First-principles data

Zn2SeTe [No. 115], +2% uniaxial strain along [001] / r2SCAN+rVV10 / mean electron mass 0.12 electron masses
beta-NiAl / MEAM (force field) / volume 12 Å³ per atom [measured: volume 11.96 Å³/atom (diffraction)]
delafossite CuInO2 [R-3m] / DFT-PBEsol (remark: without LO-TO splitting) / top optical phonon 660 cm⁻¹ [measured: highest zone-centre phonon 678 cm⁻¹ (3-layer polytype, powder, Raman)]
GaAl2AsSb2 [No. 119] / DFT-PBEsol (remark: without LO-TO splitting) / top optical phonon 344 cm⁻¹